Simulation summary

Crystal  Space group  System  lab value  Theory  Remark  Result
TlCdI<sub>3</sub>  Cmcm, #63  -  -  r²SCAN  -  density 6.179 g/cm³; mean distance to the nearest neighbour 3.098 Å; lattice constant a 4.395 Å; lattice constant b 14.89 Å; lattice constant c 11.46 Å; mean distance from the Cd site to its 6 nearest neighbours 3.017 Å
MnFe<sub>6</sub>Co  P4/mmm, #123  -  -  MEAM (force field)  -  lowest optical phonon at the zone centre (negative if imaginary) 105.3 cm⁻¹
BaW6O18  P6mm  -  -  GGA-PBEsol  -  volume 15 Å³ per atom
ordered W<sub>0.375</sub>Mo<sub>0.625</sub>  C2, #5  +2.4% biaxial strain in the (001) plane  -  PET-OMAD-S (machine-learned potential)  -  volume 16 Å³ per atom
Pb<sub>2</sub>TeO<sub>5</sub>  C2/m, #12  -  -  r²SCAN  -  calculated smallest direct gap 2.176 eV
Au<sub>2</sub>Pb  Fd-3m, #227  +2% biaxial strain in the (001) plane, other dimensions held  -  r²SCAN  without LO-TO splitting  highest zone-center phonon frequency 156 cm⁻¹
LiBaGaF<sub>6</sub>  P-31c, #163  +1% uniaxial strain along [0001], other dimensions held  -  GGA-PBE  -  energy relative to the unstrained cell 0.099 meV/atom; uniaxial stress, positive in tension 0.801 GPa
ordered CdSe<sub>0.75</sub>Te<sub>0.25</sub>  P3m1, #156  -  -  GGA-PBE  doubtful: the gap is so narrow that the bands may be crossed or inverted  calculated band gap 0.1 eV
19H-SiC  -  -2.4% biaxial strain in the (0001) plane  unstrained SiC (α, wurtzite, P63mc): electron mass 0.6 m_e  GGA-PBE  -  mean electron effective mass 0.40 electron masses
MgZnHf2O6  R3  -  -  r²SCAN  -  mean electron effective mass 0.44 electron masses
ordered Sb<sub>2</sub>Se<sub>1.5</sub>Te<sub>1.5</sub>  Pm, #6  -  -  MACE-MPA-0+D3(BJ) (machine-learned potential)  -  volume 30 Å³ per atom
InGaSSe  P-6m2, #187  -  -  SevenNet-l3i5+D3(BJ) (machine-learned potential)  -  lowest optical phonon at the zone centre (negative if imaginary) 15.97 cm⁻¹
Li<sub>2</sub>ZrWO<sub>6</sub>  R3, #146  -  -  GGA-PBE  -  hole mass (harmonic mean over directions) 2.241 m_e
GeS<sub>2</sub>  Ibam, #72  +2.4% biaxial strain in the (001) plane  unstrained GeS2 (I-42d): volume 22.88 Å³/atom (diffraction)  rVV10  -  volume 27 Å³ per atom
Co<sub>3</sub>NiB<sub>2</sub>  Fmm2, #42  -  -  vdW-DF-cx  -  density of states within about 0.2 eV of the Fermi level 1.223 states/eV per atom; spin polarisation near the Fermi level -50.45 %; largest spin moment on one atom 0.784 μB
CoNiSi<sub>4</sub>  P4/mmm, #123  -  -  DFT-LDA  -  density of states within about 0.2 eV of the Fermi level 0.174 states/eV per atom
ordered Si<sub>0.5</sub>Ge<sub>0.5</sub>  P6<sub>3</sub>/mmc, #194  -  -  PET-MAD-S 1.6 (machine-learned potential)  -  shear modulus (Hill average) 32.68 GPa; Young's modulus (Hill average) 86.79 GPa; energy relative to the Cm structure 491.5 meV/atom; Poisson's ratio (Hill average) 0.328; longitudinal speed of sound in a polycrystal 5.204 km/s; transverse speed of sound in a polycrystal 2.633 km/s
Co<sub>4</sub>NiSi<sub>10</sub>  I4/mmm, #139  -2% biaxial strain in the (110) plane  -  PET-OMat-S (machine-learned potential)  -  volume 13 Å³ per atom
ZrNiSi<sub>2</sub>  P4mm, #99  -  -  GGA-PBEsol  -  density of states within about 0.4 eV of the Fermi level 0.354 states/eV per atom
ScTlSe<sub>2</sub>  R-3m, #166  -  -  PET-OMat-S (machine-learned potential)  -  volume 27 Å³ per atom
Hf<sub>2</sub>Ti<sub>2</sub>CN<sub>3</sub>  R3m, #160  +2% biaxial strain in the (0001) plane, other dimensions held  -  GGA-PBE  -  mean distance to the nearest neighbour 2.228 Å; shortest distance from C to its first shell of neighbours 2.199 Å; longest distance from C to its first shell of neighbours 2.280 Å
K<sub>3</sub>SbS<sub>4</sub>  I-43m, #217  -  -  HSE  -  calculated band gap 3.4 eV
1T-HfSe2  P-3m1  -3% biaxial strain in the (0001) plane  unstrained HfSe2 (CdI2 type, P-3m1): a = 3.748 Å; unstrained HfSe2 (P-3m1): density 7.46 g/cm³  PBE+D3(BJ)  -  lattice constant a 3.602 Å; lattice constant c 6.149 Å; density 8.085 g/cm³; mean distance to the nearest neighbour 2.645 Å; shortest distance from Hf to its first shell of neighbours 2.645 Å; longest distance from Hf to its first shell of neighbours 2.645 Å
NbTiMoN<sub>3</sub>  Amm2, #38  -1.6% biaxial strain in the (001) plane  -  r²SCAN  -  density of states within about 0.2 eV of the Fermi level 0.129 states/eV per atom; energy relative to the unstrained cell 13.69 meV/atom; mean in-plane stress, positive in tension -13.26 GPa
CuF<sub>2</sub>  Pbca, #61  +1% uniaxial strain along [100]  unstrained CuF2 (P21/c): volume 11.45 Å³/atom (diffraction)  rVV10  -  volume 11 Å³ per atom
ordered AlAs<sub>0.5</sub>Sb<sub>0.5</sub>  P3m1, #156  +1% biaxial strain in the (0001) plane  -  PET-OMAD-S (machine-learned potential)  -  lowest optical phonon at the zone centre (negative if imaginary) 58.99 cm⁻¹
Co<sub>3</sub>NiCu  R3m, #160  +1.6% uniaxial strain along [0001]  -  SevenNet-0 (machine-learned potential)  -  volume 11 Å³ per atom
hexagonal InN  -  -  Vickers hardness 11.2 GPa, Debye temperature 660 K (calorimetric, fit over narrow temperature range, heat capacity Debye fit); InN (P63mc): C44 55 GPa (film, grazing-incidence inelastic x-ray scattering)  PET-OMAD-S (machine-learned potential)  -  elastic constant C44 42.76 GPa; Poisson's ratio (Hill average) 0.333; Vickers hardness (empirical estimate) 7.322 GPa; longitudinal speed of sound in a polycrystal 5.305 km/s; transverse speed of sound in a polycrystal 2.654 km/s; elastic Debye temperature 355.2 K
Cu  Fm-3m  -  volume 11.81 Å³/atom (diffraction)  r²SCAN  -  volume 11 Å³ per atom
YAlO<sub>3</sub>  Imma, #74  -  -  HSE06@PBE  -  calculated smallest direct gap 6.299 eV
WMoS3Se  -  sheet, -0.8% uniaxial strain in its plane, at right angles to a shortest lattice vector  -  r²SCAN  doubtful  electron affinity 4.2 eV
ordered Sn<sub>0.25</sub>Ge<sub>0.75</sub>  R3m, #160  +4.5% shear strain between [0001] and [1-100]  -  PET-OMat-S (machine-learned potential)  -  energy relative to the unstrained cell 4.404 meV/atom; shear stress 1.179 GPa